cubic spinel Ge3N4 by HSE06@PBE -> calculated electronic band gap 3.11 eV
Mg4As2O9 in P-3, P-3 order with 67% unlike pairs by HSE06+D3(BJ)-ATM -> calculated electronic band gap 2.94 eV
trigonal F6GeKRb in P3m1 by WC -> calculated electronic band gap 5.82 eV
hexagonal Pt3Ru5 in P-6m2, biaxially strained by +2.4% in the (0001) plane by optB88-vdW -> calculated electronic band gap 0.00 eV
tetragonal AsGa2P in P-4m2, same cell size and shape as In2PAs by HSE06 hybrid DFT -> calculated electronic band gap 0.00 eV; vs observed: unstrained AsGa2P (alloy, F-43m): band gap 2.0 eV (300 K)
monoclinic C5Mo6 in C2/m by SCAN -> calculated electronic band gap 0.00 eV
HfZrMo2O8 in C222 by BLYP -> calculated electronic band gap 0.00 eV
hexagonal AlGaIn2S6 in P-6m2, pressurized to 0.5 GPa by HSE06@PBE -> calculated electronic band gap 1.33 eV
Ba2LaNbO6 in Fm-3m by r2SCAN meta-GGA -> calculated electronic band gap 3.52 eV
Bi2Te3-type In2Te3 in R-3m, same cell size and shape as Sb2Te3 by HSEsol -> calculated electronic band gap 0.00 eV; vs observed: unstrained In2Te3 (α, F-43m): band gap 1.1 eV (298 K)
orthorhombic GaN3ScY in Imm2, pressurized to 5 GPa by DFT-LDA -> calculated electronic band gap 0.78 eV
tetragonal BiPt2 in P4/nmm by AM05 -> calculated electronic band gap 0.00 eV
CuPbF6 in P-1, +0.75% shear strain between [001] and [100] by HSEsol -> calculated electronic band gap 1.69 eV
monoclinic As3Ga2In4P3 in Cm by HSEsol -> calculated electronic band gap 0.93 eV
orthorhombic AsBrCaCd in Pmm2, pressurized to 1 GPa by HSE06@PBE -> calculated electronic band gap 1.76 eV
double perovskite AgAsCl6Cs2 in Fm-3m, uniaxial [001] strain of -1.2% by HSE06@PBE -> calculated electronic band gap 2.22 eV